First-principles data

1. MgZnO2 (P4/mmm): GGA-PBEsol static dielectric constant 16.1
2. ScGaAlN₃ (I4mm, tetragonal): GGA-PBE (remark: doubtful) static dielectric constant 94.2
3. rutile GeO2 (P42/mnm): GGA-PBE (remark: doubtful) static dielectric constant 15.3; vs experiment: static permittivity = 14.5 (single crystal, in the basal plane, infrared reflectance)
4. CaZn3S4 (Amm2): GGA-PBE static dielectric constant 9.0
5. NaNCO (R3m, rhombohedral): GGA-PBEsol static dielectric constant 4.4
6. CdGa₂Te₄ (cadmium gallium telluride) (I-4, tetragonal), on the lattice of CdIn2Te4: GGA-PBE (remark: doubtful) static dielectric constant 13.9
7. TlScS₂ (P6₃/mmc, hexagonal), +2% biaxial strain in the (0001) plane: GGA-PBEsol static dielectric constant 28.1
8. BeZnSeTe (Pmm2, orthorhombic), +3.6% biaxial strain in the (100) plane: PBE+D3(BJ) (remark: doubtful) static dielectric constant 14.7
9. ordered Sc₀.₅In₀.₅N (P3m1, trigonal): GGA-PBE static dielectric constant 13.3
10. cubic SrSnO3 (Pm-3m), -1% uniaxial strain along [001]: GGA-PBE (remark: doubtful) static dielectric constant 84.5; vs experiment: unstrained SrSnO3 (Pnma): static permittivity = 12 (ceramic)
11. ordered MgSn₀.₅Si₀.₅N₂ (I-4, tetragonal): GGA-PBE static dielectric constant 9.7
12. MgCdHgS₃ (P3m1, trigonal): GGA-PBEsol (remark: doubtful) static dielectric constant 11.8
13. GaI₃O₉ (P6₃, hexagonal): r²SCAN static dielectric constant 8.1
14. CdS (cadmium sulfide) (P6₃mc, hexagonal): r²SCAN static dielectric constant 9.0; vs experiment: CdS (hexagonal, P63mc): static permittivity = 10 (at 1 MHz)
15. ordered Ge₀.₂₅Si₀.₇₅O₂ (Cmmm, orthorhombic), +0.5% biaxial strain in the (001) plane: GGA-PBEsol static dielectric constant 11.9
16. ordered Ta₀.₂₅Nb₀.₇₅N (Pmm2, orthorhombic): GGA-PBE (remark: doubtful) static dielectric constant 25.8
17. gamma-silicon nitride: GGA-PBEsol static dielectric constant 12.5; vs experiment: Si3N4 (amorphous): static permittivity = 7.5 (298 K)
18. α-PbO2-type SnO2 (Pbcn): GGA-PBEsol (remark: doubtful) static dielectric constant 12.9; vs experiment: SnO2 (cassiterite, P42/mnm): static permittivity = 14 (natural mineral grains)
19. spinel magnesium gallate (Fd-3m, cubic), at 1.5 GPa: GGA-PBEsol static dielectric constant 9.9; vs experiment: MgGa2O4 (spinel, Fd-3m) at ambient pressure: static permittivity = 11.7
20. InAlO₃ (P6₃/mmc, hexagonal), on the lattice of InGaO3: GGA-PBE static dielectric constant 12.6
21. zincblende gallium nitride (F-43m, cubic): GGA-PBE static dielectric constant 11.0; vs experiment: static permittivity = 9.3 (zincblende)
22. AlB₂N₃ (Imm2, orthorhombic), +1.5% shear strain between [010] and [001]: GGA-PBE static dielectric constant 9.0
23. lime (calcium oxide): GGA-PBE static dielectric constant 16.3; vs experiment: static permittivity = 11.95 (298 K)
24. wurtzite gallium phosphide (P6₃mc, hexagonal): GGA-PBE (remark: doubtful) static dielectric constant 12.6; vs experiment: GaP (zincblende, F-43m): static permittivity = 11.1 (300 K)